Computed values

Calculations on Fe₂VSn (Fm3̄m) with r²SCANh yield a spin moment of Fe of 2.60 μB and a spin moment of V of 0.00 μB.
With HSE06+D3, we obtain for terbium iron garnet (Tb₃Fe₅O₁₂) (remark: 4f moments left out) a spin moment of Fe of 4.01 μB.
With DFT (PBEsol), we obtain for FeO (Fm-3m) a spin moment of Fe of 3.22 μB. Experiment gives it an ordered moment of 4.03 μB (for Fe, for the composition Fe₀.₉₉O, at 8 K, by neutron diffraction, on a powder).
With DFT (r2SCAN), we obtain for double perovskite Cs2NaFeCl6 (Fm-3m) a spin moment of Fe of 4.01 μB. Experiment gives it an ordered moment of 3.4 μB (for Fe, 1.5 K, neutron powder diffraction).
Calculations on Fe2MnSi (Fm-3m) with r²SCANh yield a spin moment of Fe of 2.24 μB and a spin moment of Mn of 3.42 μB. As measured, it has an ordered moment of 2.3 μB (L2_1 full Heusler, for Mn, neutron diffraction).
Calculations on rhombohedral CuFeO₂ with PBE+U yield a spin moment of Fe of 3.89 μB. In the lab, it shows an ordered moment of 4.4 μB (for Fe, by neutron diffraction).
Calculations on full-Heusler Co₂FeGa with DFT (r2SCAN) yield a spin moment of Fe of 2.96 μB.
Calculations on Fe₄O₅ (Cmcm) with BLYP yield a spin moment of Fe of 3.41 μB and a spin moment of O of 0.16 μB.
Calculations on FeSi2 (Cmce) with RPBE yield a spin moment of Fe of 0.00 μB.
Calculations on rhombohedral BiFeO₃ with LAK yield a spin moment of Fe of 3.85 μB. As measured, it has an ordered moment of 3.8 μB (for Fe, approximate).
Calculations on FeCr₂O₄ (Fd3̄m) with DFT (LDA) yield a spin moment of Fe of 2.89 μB and a spin moment of Cr of 2.15 μB.
Calculations on orthorhombic NdFeO₃ (on the r2SCAN+U structure) with PBEsol with its own U and V (remark: 4f moments left out) yield a spin moment of Fe of 3.89 μB. In experiments on it, the ordered moment is 4.57 μB (for Fe, 43 K).
With vdW-DF3-opt2, we obtain for filled skutterudite LaFe₄Sb₁₂ a spin moment of Fe of 0.29 μB.
Calculations on Fe₃P (I4̄) with optB86b-vdW yield a spin moment of Fe of 2.15 μB. Experiment gives Fe3P (I-4) an ordered moment of 1.84 μB (Fe3P type, for Fe, Fe(II) site, neutron diffraction).
With rVV10, we obtain for Fe2SiO4 (Pnma) a spin moment of Fe of 3.32 μB. In experiments on it, the ordered moment is 4 μB (fayalite, for Fe, 10 K, M2 site, neutron diffraction).
Calculations on Fe₂Ge₃ (P4̄c2) with DFT (PBE) yield a spin moment of Fe of 0.00 μB.